trigonal Cd6S2Se3Te (P31m) was studied in DFT (LDA), where its calculated minimum direct band gap equals 0.597 eV.
Within PET-OMat-S (machine-learned potential), orthorhombic AuTe2I (Pmma) is found to have a volume per atom of 32 Å^3/atom. Experimentally, it has a volume of 30.24 Å³/atom (diffraction).
Within PBE+D3(BJ), trigonal B2AlAsSb2 (P3m1) is found to have a formation energy of 0.2 eV/atom.
Within PBE+rVV10L, orthorhombic Co3RuSi8 (Cmmm) is found to have an electronic density of states near the Fermi level (within about 0.4 eV) of 0.402 states/eV per atom.